Simulation summary

olivine-type CaMgGeO4 was studied in r2SCAN, where its enthalpy of formation equals -2.69 eV atom⁻¹.
orthorhombic W2AlB2 in Cmmm, No. 65 was studied in r2SCAN, where its enthalpy of formation equals -0.30 eV atom⁻¹.
Within HSE06, monoclinic NaY4Cu3W8O32 in C2, No. 5 is found to have an enthalpy of formation of -2.36 eV atom⁻¹.
Within r2SCAN, Co4AlSi3 in R3 is found to have an enthalpy of formation of -0.48 eV atom⁻¹.
Within r2SCAN, RhBe8Sn3Si4As16 in I-4 is found to have an enthalpy of formation of -0.22 eV atom⁻¹.
Experiment gives SiC (phase not stated) a formation enthalpy of -65.3 kJ/mol (298 K, marked uncertain). 2H-SiC was studied in r2SCAN+rVV10, where its enthalpy of formation equals -0.32 eV atom⁻¹.
Within r2SCAN, cubic Mn6ZnGaN2 in Fm-3m, No. 225 is found to have an enthalpy of formation of -0.39 eV atom⁻¹.
Within r2SCAN+U, NiUO4 in Imma is found to have an enthalpy of formation of -2.66 eV atom⁻¹.
Within r2SCAN+rVV10, tetragonal CuHg2AlTe4 in I-42m, No. 121 is found to have an enthalpy of formation of -0.27 eV atom⁻¹.
Within r2SCAN, cubic HfGe in Fm-3m, No. 225 is found to have an enthalpy of formation of -0.69 eV atom⁻¹.
Within r2SCAN, monoclinic Lu7Bi8AlO32 in C2, No. 5 is found to have an enthalpy of formation of -2.11 eV atom⁻¹.
Measurements on GeO2 (P42/mnm) find a formation enthalpy of -138.7 kcal/mol (tetragonal, 298 K). Within LDA, argutite (GeO2) is found to have an enthalpy of formation of -2.02 eV atom⁻¹.
Within r2SCAN, L12 TiRh3 is found to have an enthalpy of formation of -0.67 eV atom⁻¹.
When Ti2Cu3 (P4/nmm) is measured, the formation enthalpy is -46.8 kJ/mol (calorimetry). tetragonal Ti2Cu3 in P4/nmm, No. 129 was studied in r2SCAN, where its enthalpy of formation equals -0.13 eV atom⁻¹.
Within r2SCAN+rVV10, Ti3Zn3O in Fd-3m is found to have an enthalpy of formation of -1.06 eV atom⁻¹.
Within r2SCANh, monoclinic LaLu7Ta8O32 in C2, No. 5 is found to have an enthalpy of formation of -3.54 eV atom⁻¹.